{"compound": "CaMg2", "space_group": "P63/mmc", "method": "PBE", "V/N [Å3/atom]": 28.3, "lab value": "volume = 28.62 Å³/atom (diffraction)"}
{"compound": "CeMoO4Cl", "space_group": "Pc", "method": "r2SCAN+D3", "remark": "D3 may have made this false", "V/N [Å3/atom]": 15.5, "lab value": "volume = 15.71 Å³/atom (297 K, diffraction)"}